Within DFT-LDA, Cu5Mg3O8 in Pm, no. 6 is found to have a volume of 11 Å³/atom. Within GGA-PBE, ordered W0.5Mo0.5S2 in P-3m1, no. 164 (remark: doubtful: it includes the strain energy of another functional's geometry) is found to have an energy of formation of -0.9 eV/atom. Within DFT-LDA, Ca4P2O in I4/mmm, no. 139 (+2.25% biaxial strain in (110), no Poisson relaxation) is found to have a hole mass (harmonic mean over directions) of 0.506 m_e, an energy relative to the unstrained cell of 10.16 meV/atom and a mean in-plane stress, positive in tension of 3.490 GPa. Within WC, MgSiN2 in P-6m2, no. 187 (remark: doubtful: it includes the strain energy of another functional's geometry) is found to have an energy of formation of -0.8 eV/atom. Within MACE-MPA-0 (machine-learned potential), GaIn2N3 in P3m1, no. 156 is found to have an energy of formation of -0.1 eV/atom. Within GGA-PBE, a freestanding sheet of SnCdO2 (remark: doubtful) is found to have an electron affinity of 2.0 eV. In the lab, In (distorted fcc, I4/mmm) shows a density of 7.3 g/cm³. fcc In was studied in GGA-PBEsol, where its lattice constant a equals 4.674 Å, its density equals 7.470 g/cm³ and its mean distance to the nearest neighbour equals 3.305 Å. PbSiN2 in P-6m2, no. 187 was studied in optB88-vdW, where its density of states within about 0.2 eV of the Fermi level equals 0.586 states/eV per atom and its mean Fermi velocity equals 4.494 10⁵ m/s. PbSnAg2I6 in P4/m, no. 83 was studied in GGA-PBE, where its energy of formation equals -0.3 eV/atom. Measurements on CdTe (F-43m) find a volume of 34.01 Å³/atom (diffraction). rock-salt CdTe in Fm-3m was studied in GGA-PBE, where its volume equals 29 Å³/atom. As measured, PdTa2S6 (C2/m) has a band gap of 0.82 eV (nanostructure, 3 layers). Within GGA-PBE, PdTa2S6 in C2/m, no. 12 (uniaxial ε_[010] = +3%, ε⊥ = 0) is found to have a calculated band gap of 0.0 eV. SnHfSe4 in C2/m, no. 12 was studied in PBE+D3(BJ), where its shortest distance from Sn to its first shell of neighbours equals 2.697 Å and its longest distance from Sn to its first shell of neighbours equals 2.791 Å. Pd3Cd3Sb2 in Pm was studied in SCAN (remark: doubtful: it includes the strain energy of another functional's geometry), where its energy of formation equals -0.3 eV/atom. Within PET-MAD-S 1.6 (machine-learned potential), GaIn5N6 in Amm2 is found to have a volume of 14 Å³/atom. WGeSi in Cm, no. 8 (+2% [010] uniaxial strain) was studied in MACE-MPA-0 (machine-learned potential), where its volume equals 15 Å³/atom. Within GGA-PBEsol, TaMn in Pmmn, no. 59 (remark: not the ground state) is found to have a density of states within about 0.4 eV of the Fermi level of 1.273 states/eV per atom, a spin polarisation near the Fermi level of -14.98 % and a largest spin moment on one atom of 2.460 μB. ordered BaZr0.5Ti0.5O3 in P4/mmm, no. 123 (8 GPa) was studied in GGA-PBE, where its mean electron mass equals 0.61 m_e. InAg in C2/m, no. 12 (-2.4% biaxial strain parallel to (001)) was studied in r²SCAN, where its lowest optical phonon at the zone centre (negative if imaginary) equals 57.03 cm⁻¹. Within revTPSS, TiGe in F-43m is found to have a volume of 24 Å³/atom. In the lab, MgTe (phase not stated) shows a band gap of 3.49 eV. Within GW (G₀W₀@PBEsol), MgTe in Fm-3m is found to have a calculated band gap of 1.2 eV. Experimentally, TaO2 (tetragonal, P42/mnm) has a density of 10 g/cm³ (298 K). TaO2 in I41/a, no. 88 was studied in GGA-PBE, where its lattice constant a equals 9.737 Å, its lattice constant c equals 6.015 Å, its density equals 9.921 g/cm³, its mean distance to the nearest neighbour equals 1.982 Å and its shortest distance from Ta to another atom equals 1.964 Å. ordered W0.75Mo0.25S2 in P-6m2, no. 187 (-0.5% [1-100] uniaxial strain) was studied in PBE+D3(BJ), where its energy relative to the unstrained cell equals 0.322 meV/atom and its uniaxial stress, positive in tension equals -1.189 GPa. LiPdAl2 in Fm-3m was studied in DFT-LDA, where its calculated band gap equals 0.0 eV. Within PET-OMat-S (machine-learned potential), AgNiRu2 in R-3m, no. 166 is found to have a lowest optical phonon at the zone centre (negative if imaginary) of 71.90 cm⁻¹.